DFT results

| formula | symmetry | system | experimental value | functional | remark | result |
|---|---|---|---|---|---|---|
| Sr3ZrRuO7 (strontium zirconium ruthenium oxide) | I4mm, No. 107 | - | - | DFT (PBEsol) | - | lattice parameter a 4.015 Å; unit-cell parameter c 20.56 Å; density ρ 5.684 g/cm^3; mean nearest-neighbour (NN) spacing 2.135 Å |
| ZnSnO3 | R3c | -0.75% uniaxial strain along [0001] | - | DFT (PBE) | - | average transverse strain 0.192 % |
| Al3AsNP | P3m1, No. 156 | - | - | PET-OMat-S (machine-learned potential) | - | formation energy per atom -0.51 eV atom⁻¹ |
| La2WMoN6 (lanthanum tungsten molybdenum nitride) | Pmm2, No. 25 | [010] axis strained uniaxially by -2.4% | - | DFT (PBE) | - | N(E) within ~0.2 eV of E_F 0.085 states/eV per atom; strain-induced change in total energy 3.680 meV/atom; uniaxial tensile stress (negative in compression) -3.457 GPa |
| ordered Ta0.5Nb0.5P | P3m1, No. 156 | - | - | WC | doubtful | N(E) within ~0.2 eV of E_F 0.403 states/eV per atom |
| NiSe | P42/mmc | -3% uniaxial strain along [001] | - | r2SCAN+SOC | - | mean Fermi speed 3.032 10⁵ m/s |
| ordered W0.5Mo0.5 | Cmmm, No. 65 | biaxial ε_∥ = -1.2%, (001) plane | - | LAK | - | N(E) within ~0.2 eV of E_F 0.455 states/eV per atom; mean in-plane stress σ_∥ (positive = tensile) -5.889 GPa |
| B3Ba3F3HgMg2O9 | R3, No. 146 | - | - | r2SCAN+rVV10 | - | calculated E_gap 3.09 eV |
| CuNi4FeS8 | F-43m | +2% uniaxial strain along [111] | - | DFT (PBE) | - | N(E) within ~0.4 eV of E_F 0.580 states/eV per atom |
| ZnSnCl6 (zinc tin chloride) | - | two-dimensional structure | - | DFT (PBEsol) | - | electron effective mass 1.54 m_0 |
| TiMoC2 (titanium molybdenum carbide) | R-3m, No. 166 | lattice parameters set to VMoC2 values | - | DFT (PBE) | - | N(E) within ~0.2 eV of E_F 0.308 states/eV per atom; mean Fermi speed 5.677 10⁵ m/s |
| LiAg2P (lithium silver phosphide) | Fm-3m, No. 225 | - | - | SevenNet-l3i5 (machine-learned potential) | - | formation energy per atom -0.12 eV atom⁻¹ |
| F2NbP2Pt | P3m1, No. 156 | at a pressure of 1.5 GPa | - | revPBE | - | N(E) within ~0.2 eV of E_F 0.516 states/eV per atom |
| InGa6ScN8 (indium gallium scandium nitride) | P-42m, No. 111 | - | - | GFN1-xTB (tight binding) | - | V/N 12.8 Å3/atom |
| ordered Zr0.25Ti0.75O2 | P2/m, No. 10 | biaxial ε_∥ = -3%, (010) plane | - | r2SCAN meta-GGA | - | first-shell O bond distance (max.) 2.062 Å; ε_zz (z normal to the (010) plane) 2.288 % |
| Mo5B6 (molybdenum boride) | Cmmm, No. 65 | - | - | SevenNet-0 (machine-learned potential) | - | V/N 10.1 Å3/atom |
| zinc-blende GaN | F-43m | - | band gap 3.28 eV | GW (G0W0 from PBE) | - | calculated E_gap 2.92 eV |
| ClHK6S2 | C2, No. 5 | - | - | PET-OMat-S (machine-learned potential) | - | V/N 39.2 Å3/atom |
| BaGaSnH | P3m1 | on the lattice of SrGaSnH | - | PW91 | - | calculated E_gap 0.44 eV |
| B2CMnW3 | Cmcm, No. 63 | - | - | DFT (PBE) | - | magnetization M 0.14 μB/atom |
| MgZn3O4 | Amm2 | -3.6% biaxial strain in the (010) plane | - | DFT (PBEsol) | - | electron effective mass 0.22 m_0 |
| RhCoAl2 | P4/mmm | - | - | WC | - | magnetization M 0.05 μB/atom |
| 4H-SZn | P63mc, No. 186 | P63mc starting geometry (form 1) | volume 19.81 Å³/atom (4-layer polytype, diffraction) | r2SCAN meta-GGA | - | V/N 19.6 Å3/atom |
| monoclinic WO3 | P21/c | +2.4% biaxial strain in the (100) plane, other dimensions held | - | DFT (PBEsol) | doubtful: the result may have an error that comes from the set-up or the analysis | first-shell O bond distance (max.) 2.043 Å |